{"compound": "MgZnO2", "space_group": "P-4m2", "system": "+1.6% biaxial strain in the (100) plane", "method": "PBEsol", "atomic volume [Å3/atom]": 12.0}
{"compound": "fcc Cu", "system": "at 8 gigapascals", "method": "EAM (force field)", "atomic volume [Å3/atom]": 11.2, "observed": "Cu (Fm-3m) at ambient pressure: volume = 11.60 Å³/atom (diffraction)"}